DFT results

Mo3HfN4 (#221); r2SCAN+D3(BJ); density of states within about 0.2 eV of the Fermi energy 0.726 states/eV per atom
Pt2PdPbO6 (#65); PBEsol+DMFT; calculated E_gap 0.00 eV
As4Se5 (#11), pressurized to 6 GPa; r2SCAN+D3(BJ) (remark: without LO-TO splitting); maximum zone-center phonon frequency (no LO-TO splitting) 269 cm⁻¹
AlVCl6 (R-3); PET-OMat-S (machine-learned potential); bulk modulus B 33 GPa
AlMo7 (#65); HSE06; volume 15.3 Å3/atom
Fe6ZnGe (P4/mmm), +1.6% biaxial strain in the (001) plane, other dimensions held; r2SCAN; lowest optical phonon frequency at Γ (imaginary shown as negative) 147.9 cm⁻¹
SnInCuS4 (#82); PBEsol; calculated E_gap 0.61 eV [experiment: SnInCuS4 (I-4): band gap 1.4 eV (nanostructure, UV-vis absorption)]
ZnBeS2 (#156), [1-100] axis strained uniaxially by -2%; PBEsol; volume 16.5 Å3/atom
AuAs (Imma), on the lattice of AuP; LDA; density of states within about 0.2 eV of the Fermi energy 0.036 states/eV per atom
CuSiSO2 (Pmc21), at 4 GPa; HSE06; largest atomic spin magnetic moment 0.547 Bohr magnetons
RhZrAs (#216); HSE06; calculated E_gap 1.72 eV
NBrCl (#2), +2.4% biaxial strain parallel to (100); HSE06+D3; calculated direct gap E_g,dir 3.246 eV
RhMoZr2 (#225); r2SCAN; ρ(300 K) 14.2 uOhm cm
Al2Ga2N3P (#156), +1.6% biaxial strain parallel to (0001); PET-OMat-S (machine-learned potential); lowest optical phonon frequency at Γ (imaginary shown as negative) 78.42 cm⁻¹
ScAlO3 (#11); PBEsol; volume 10.6 Å3/atom [experiment: ScAlO3 (Pnma): volume 9.30 Å³/atom (diffraction)]
Ni2RuCa2 (#71); PBEsol; density of states within about 0.2 eV of the Fermi energy 0.943 states/eV per atom; shear modulus (VRH average) 41.18 GPa; modulus of elasticity (Hill average) 106.3 GPa; orientationally averaged unscreened plasma frequency 3.396 eV; direction-averaged ρλ 16.81 10⁻¹⁶ Ω m²; Hill-averaged Poisson ratio 0.291